Calculated properties

Q: What does r2SCAN+rVV10 give for Nb₂SrK₂O₇ (No. 139)?
A: The cell volume per atom is 14 A^3/atom.

Q: What does r2SCAN+rVV10 give for CsAsBr₄ (No. 12)?
A: The cell volume per atom is 35 A^3/atom.

Task: estimate the r²SCAN result for TaWMo (Fmm2).
Answer: cell volume per atom 16 A^3/atom

Task: estimate the r²SCAN result for BiGa₈As₇ (No. 216).
Answer: cell volume per atom 24 A^3/atom

Task: estimate the r2SCANh result for CoPt7N16 (R-3).
Answer: cell volume per atom 9 A^3/atom

Q: What does r2SCAN+rVV10 give for La4As3 (I-43d)?
A: The cell volume per atom is 28 A^3/atom.

Q: What does HSEsol give for AgAlS2 (P3m1)?
A: The cell volume per atom is 18 A^3/atom.
Measurements on it find a volume of 18.14 Å³/atom (diffraction).

Q: What does r2SCAN+rVV10 give for ordered Mg₀.₂₅Cd₀.₇₅Se (No. 215)?
A: The cell volume per atom is 28 A^3/atom.

Q: What does r²SCAN give for Ca3H5Cl (Cmcm)?
A: The cell volume per atom is 14 A^3/atom.

Q: What does r²SCAN give for CaPdZn (Pnma)?
A: The cell volume per atom is 20 A^3/atom.

Task: estimate the r²SCAN result for V₂InO₅ (No. 63).
Answer: cell volume per atom 12 A^3/atom

Q: What does r2SCAN+rVV10 give for CuPdSr₂ (No. 194)?
A: The cell volume per atom is 32 A^3/atom.